Calculated properties

SrCaHgF6 (Imm2) / hybrid DFT (HSE06) / calculated smallest direct gap: 5.072 eV
InGa$_{3}$P$_{2}$Sb$_{2}$ (P3m1) / HISS (remark: doubtful) / calculated smallest direct gap: 0.320 eV
K$_{2}$GaF$_{5}$ (P4/mmm), at the lattice parameters of K$_{2}$AlF$_{5}$ / r²SCANh / calculated smallest direct gap: 8.135 eV
BaSO$_{3}$ (P2$_{1}$/m) / DFT (LDA) / calculated smallest direct gap: 4.272 eV
Ga$_{2}$S$_{3}$ (Imm2), +1% (001) biaxial strain / GW (G0W0@r²SCAN) / calculated smallest direct gap: 3.164 eV [experiment: unstrained Ga2S3 (α, monoclinic, Cc): optical gap 3.44 eV]
BaS$_{3}$ (Aea2) / GLLB-SC / calculated smallest direct gap: 2.521 eV [experiment: BaS3 (P-421m): optical gap 2.6 eV (give or take 0.1, at room temperature, from a Tauc plot of transmittance, on a polycrystalline film)]
GaAl2N3 (P-3m1), at 4 GPa / B3PW91 / calculated smallest direct gap: 5.984 eV [experiment: GaAl2N3 (alloy, P63mc): band gap 4.87 eV (film, optical transmittance and reflectance)]
KLiCdTe$_{2}$ (I$\bar{4}$m2), at the lattice parameters of KLiMgTe$_{2}$ / hybrid DFT (HSE06) / calculated smallest direct gap: 2.200 eV
YInSe$_{3}$ (P2$_{1}$/m) / DD-RSH-CAM / calculated smallest direct gap: 2.655 eV
Na$_{2}$CdZn$_{3}$AlGaO$_{8}$ (P1) / DD-r²SCANH / calculated smallest direct gap: 4.591 eV
BaCa$_{3}$Te$_{4}$ (P4/mmm) / hybrid DFT (HSE06) / calculated smallest direct gap: 2.224 eV
Be$_{2}$SbN$_{3}$ (Cmc2$_{1}$), at 10 gigapascals / DD-RSH-CAM / calculated smallest direct gap: 3.902 eV
Ag$_{2}$Al$_{2}$Se$_{3}$Te (C2), -3% (001) biaxial strain / DFT (r2SCAN) / calculated smallest direct gap: 1.821 eV
Ge7Si3 (Imm2) / N12-SX / calculated smallest direct gap: 1.108 eV
trigonal Cs3Bi2Cl9 (P-3m1) / DFT (PBEsol) / calculated smallest direct gap: 2.991 eV [experiment: Cs3Bi2Cl9 (Pnma): smallest direct gap 4.42 eV (295 K, continuum onset)]
K$_{2}$SrPb$_{2}$Se$_{4}$ (C2/m) / r²SCAN0 / calculated smallest direct gap: 2.417 eV
BaSr$_{5}$SO$_{3}$Te$_{2}$ (Cm) / WC / calculated smallest direct gap: 1.171 eV
In$_{3}$GaP$_{3}$As (Pm), -2.25% equibiaxial strain in (001), other strain components zero / DFT (PBEsol) / calculated smallest direct gap: 0.564 eV
In$_{5}$P$_{4}$As (Imm2) / HSEsol / calculated smallest direct gap: 1.036 eV
BaSrBi2S5 (Cm), +2.4% shear strain between [100] and [010] / hybrid DFT (HSE06) / calculated smallest direct gap: 2.063 eV
Al2CO (P-4m2) / DFT (PBEsol) / calculated smallest direct gap: 1.248 eV
ScAsO$_{4}$ (Cmmm) / AK13 / calculated smallest direct gap: 1.865 eV
TaNO (C2/m), +2.4% biaxial strain in the (100) plane / DD-r²SCANH / calculated smallest direct gap: 3.632 eV [experiment: unstrained TaNO (C2/m): smallest direct gap 2.59 eV (powder, optical)]
LiAlI$_{4}$ (I$\bar{4}$) / r²SCAN+D3(BJ)-ATM (remark: doubtful: it relaxed to a cell whose proportions differ from the given one's by over 8%) / calculated smallest direct gap: 4.218 eV
Ga$_{3}$Al$_{2}$AsSb$_{4}$ (Imm2), +0.75% strain applied along the [010] axis / optB88-vdW / calculated smallest direct gap: 0.246 eV
CdSiS$_{3}$ (R$\bar{3}$), at the lattice parameters of ZnSiS$_{3}$ / evGW0@r²SCAN / calculated smallest direct gap: 2.628 eV
tetragonal KN3 (I4/mcm), -2% uniaxial strain along [100] / DD-r²SCANH / calculated smallest direct gap: 7.676 eV
B$_{7}$N$_{4}$As$_{3}$ (I$\bar{4}$m2), at the lattice parameters of B$_{7}$N$_{4}$P$_{3}$ / HSEsol / calculated smallest direct gap: 0.439 eV
Pb$_{2}$ScNbO$_{6}$ (P4/mmm), at the lattice parameters of Pb$_{2}$AlNbO$_{6}$ / DFT (PBEsol) / calculated smallest direct gap: 1.064 eV [experiment: unstrained Pb2ScNbO6 (alloy, Pm-3m): band gap 3.2 eV (optical absorption edge)]
LaTeO$_{3}$F (P$\bar{1}$), -0.5% strain applied along the [100] axis / DFT (r2SCAN) / calculated smallest direct gap: 4.306 eV
Tl$_{2}$H$_{2}$I$_{3}$Br (Fmm2) / DFT (LDA) / calculated smallest direct gap: 1.776 eV
HfSSe (P3m1), +1% (0001) biaxial strain / r²SCAN+D3(BJ) / calculated smallest direct gap: 1.404 eV